Simulation summary

Cs3RbAu4 (Pm-3m) by HSE06 → calculated smallest direct gap 2.308 eV
CaO2 (calcium peroxide) (No. 15) by HSE06 → calculated smallest direct gap 5.511 eV
TlF (thallium fluoride) (No. 129), at 1.5 GPa by HSE06 → calculated smallest direct gap 3.708 eV
Ga2AuCuS4 (No. 82), on the lattice of CuAuAl2S4 by HSE06 → calculated smallest direct gap 1.692 eV
HgBr2 (mercuric bromide) (No. 156) by HSE06 → calculated smallest direct gap 2.673 eV; vs measured: HgBr2 (Cmc21): band gap 3.6 eV (diffuse reflectance)
TlKS2 (No. 187) by TPSSh → calculated smallest direct gap 2.548 eV
AlGa2BN4 (No. 111) by GW (G0W0@r2SCAN) → calculated smallest direct gap 4.424 eV
ordered AlP0.6Sb0.4 (No. 160), on the lattice of Ga5P3Sb2 by HSE06 → calculated smallest direct gap 1.200 eV
Bi3Mg4K2Cs2Sb (No. 107) by evGW0@PBEsol → calculated smallest direct gap 1.105 eV
zinc-blende ZnS (F-43m), -0.5% biaxial strain in the (111) plane by HSE06 → calculated smallest direct gap 3.412 eV; vs measured: unstrained ZnS (sphalerite, F-43m): band gap 3.6 eV (at Γ)
ordered ZnSn0.5Si0.5As2 (No. 121), at 1 GPa by HISS → calculated smallest direct gap 1.220 eV
SbO2 (antimony tetroxide) (No. 15), on the lattice of BiO2 by PBEsol → calculated smallest direct gap 1.700 eV; vs measured: unstrained SbO2 (Pna21): band gap 3.26 eV (powder, UV-vis absorption at room temperature)
ordered Hf0.5Zr0.5GeO4 (No. 119) by r2SCAN → calculated smallest direct gap 5.096 eV
33R-silicon carbide, +1% biaxial strain in the (11-20) plane, other dimensions held by r2SCAN → calculated smallest direct gap 3.494 eV; vs measured: unstrained SiC (3C, F-43m): smallest direct gap 6.0 eV (298 K)
Cs2H2SSe (No. 6), on the lattice of Rb2H2SSe by optB88-vdW → calculated smallest direct gap 3.004 eV
Al2NP (No. 156) by r2SCAN → calculated smallest direct gap 0.229 eV